| Crystal | Symmetry | Case | Theory | Remark | Maximum zone-center phonon frequency (no LO-TO splitting) [cm⁻¹] | lab value |
|---|---|---|---|---|---|---|
| ZnTe | P6422 | -2.4% biaxial strain in the (11-20) plane | DFT-r2SCAN | without LO-TO splitting | 206 | unstrained ZnTe (zinc blende, F-43m): highest zone-centre phonon 177 cm⁻¹ (single crystal, 300 K, off-resonance Raman) |